Simulation summary

[HSE06] Fe5Ni4Si3 (space group Imm2, no. 44), Imm2 chemical order, 67% hetero-pairs: magnetic moment per atom = 1.31 μB per atom
[EAM (force field)] TaPd2Ni (space group I4/mmm, no. 139) (remark: doubtful: it relaxed to a cell whose proportions differ from the given one's by over 8%): volume = 14.7 A^3/atom
[PBEsol] Tl2MgFCl3 (space group Immm, no. 71): CBM effective mass = 0.36 m₀
[PET-OMat-S (machine-learned potential)] NbMnFe (space group Imma, no. 74), -1% strain applied along the [100] axis: strain energy = 0.551 meV/atom, uniaxial stress (tension positive) = -1.411 GPa
[HSE06] FrCsAu6Se4 (space group C2/m, no. 12): shortest bond length from Se to its first coordination sphere = 2.440 Å, first-shell Se bond distance (max.) = 2.445 Å
[HSE06] SnSi7C2 (space group Imm2, no. 44): volume = 15.3 A^3/atom
[PET-OMat-S (machine-learned potential)] CoMn2TiO6 (space group R3, no. 146): Voigt–Reuss–Hill shear modulus = 65.10 GPa, isotropic Young's modulus in the Voigt–Reuss–Hill (VRH) scheme = 171.3 GPa, single-crystal elastic constant C11 = 273.4 GPa, single-crystal elastic constant C12 = 125.0 GPa, single-crystal elastic constant C13 = 98.08 GPa, single-crystal elastic constant C33 = 220.1 GPa
[r2SCAN] AgYIn2I6 (space group R3, no. 146): CBM effective mass = 0.62 m₀
[PBEsol+U+SOC] Eu2BiSb2 (space group Immm), +2% uniaxial strain along [010]: density of electronic states g(E) within roughly 0.2 eV on either side of the Fermi level = 0.472 states/eV per atom, max. atomic spin moment ms = 6.694 Bohr magnetons, maximum absolute local orbital moment = 0.040 Bohr magnetons
[LC-ωPBE] stannite-type CuMn2InSe4, -0.5% strain applied along the [110] axis: magnetic moment per atom = 0.00 μB per atom
[rVV10] HfSnSe2Te2 (space group Cm, no. 8), in the unit cell of HfTiSe2Te2: density of electronic states g(E) within roughly 0.2 eV on either side of the Fermi level = 0.321 states/eV per atom, Voigt–Reuss–Hill shear modulus = 17.89 GPa, isotropic Young's modulus in the Voigt–Reuss–Hill (VRH) scheme = 47.58 GPa, Poisson's ratio (Voigt–Reuss–Hill average) = 0.330
[r2SCAN+rVV10] VAg3 (space group Pm-3m, no. 221): ΔEf = 0.26 eV/atom
[rev-vdW-DF2] Cu2V2Se3S3 (space group Pm, no. 6), -0.75% strain applied along the [001] axis: calculated band gap Eg = 0.00 eV
[r2SCAN] ZrMoSn2S8 (space group C2/m), +2.4% uniaxial strain along [100]: unit cell dimension a = 12.92 Å, lattice constant b = 7.346 Å, cell length c = 7.140 Å, ρ_calc = 3.999 g/cm^3, avg. NN distance rNN = 2.497 Å, shortest bond length from Mo to its first coordination sphere = 2.435 Å
[r2SCAN] AgAu3O4 (space group P1): ρ_calc = 10.06 g/cm^3, avg. NN distance rNN = 2.010 Å, unit cell dimension a = 6.732 Å, lattice constant b = 6.753 Å, cell length c = 6.910 Å
[rVV10+SOC] WIr2Co (space group Amm2, no. 38): calculated band gap Eg = 0.00 eV
[r2SCAN+D3(BJ)-ATM] Na2H11PO8 (space group Pmn21, no. 31), +3% strain applied along the [100] axis: volume = 9.4 A^3/atom [expt.: unstrained Na2H11PO8 (Pmn21): volume 9.40 Å³/atom (diffraction)]
[mBEEF] CdPbF6 (space group R-3, no. 148), under an applied pressure of 6 GPa: volume = 13.9 A^3/atom
[WC] NiMoF6 (space group R-3, no. 148): magnetic moment per atom = 0.00 μB per atom
[LDA (VWN)] CrNb2CN2 (space group P-3m1): calculated band gap Eg = 0.00 eV
[LDA] Rb3Cs3Cd6AsP5 (space group P31m, no. 157) (remark: doubtful: it includes the strain energy of another functional's geometry): ΔEf = -0.37 eV/atom
[SevenNet-l3i5 (machine-learned potential)] YTaO4 (space group Cmc21): Voigt–Reuss–Hill shear modulus = 63.50 GPa, isotropic Young's modulus in the Voigt–Reuss–Hill (VRH) scheme = 158.7 GPa, Poisson's ratio (Voigt–Reuss–Hill average) = 0.249, longitudinal sound speed in the polycrystalline material = 5.297 km/s, polycrystalline shear wave velocity = 3.062 km/s, Debye temperature derived from elastic moduli = 423.5 K [expt.: YTaO4 (P2/c): Young's modulus 182 GPa (film, nanoindentation)]
[r2SCAN] Ga5Al2P4Sb3 (space group R3m, no. 160), +1.2% isotropic strain within the (10-10) plane: volume = 24.4 A^3/atom
[PBEsol] CuAg5As2S8 (space group C2, no. 5), under an applied pressure of 2 GPa: volume = 20.5 A^3/atom
[r2SCAN] YSc2Ga2N5 (space group I4/mmm): calculated band gap Eg = 0.52 eV
[r2SCAN] Ni4In5 (space group I4/mmm, no. 139): ρ_calc = 8.977 g/cm^3, avg. NN distance rNN = 2.664 Å, unit cell dimension a = 8.339 Å, cell length c = 4.303 Å, ⟨dNN⟩ (In site, 12-fold coordination) = 2.903 Å
[PET-MAD-S 1.6 (machine-learned potential)] Pb5Sn2S7 (space group Immm): ΔEf = -0.62 eV/atom
[r2SCAN] Si4GeSn3 (space group P3m1, no. 156), -0.8% isotropic strain within the (0001) plane: volume = 25.3 A^3/atom
[PBEsol] copper metasilicate (CuSiO3) (space group R-3, no. 148) (remark: doubtful: the cell is unstable against strain in DFT): single-crystal elastic constant C11 = 370.1 GPa, single-crystal elastic constant C12 = 201.5 GPa, single-crystal elastic constant C13 = 118.3 GPa, single-crystal elastic constant C33 = 320.0 GPa, single-crystal elastic constant C44 = -69.25 GPa
[optB88-vdW] V2Ru3Ir3 (space group R-3m, no. 166): density of electronic states g(E) within roughly 0.2 eV on either side of the Fermi level = 0.835 states/eV per atom
[r2SCAN] Nb2Ni (space group I4/mcm, no. 140): volume = 15.6 A^3/atom
[PET-MAD-S 1.6 (machine-learned potential)] Rh7Al (space group Fm-3m, no. 225): volume = 13.6 A^3/atom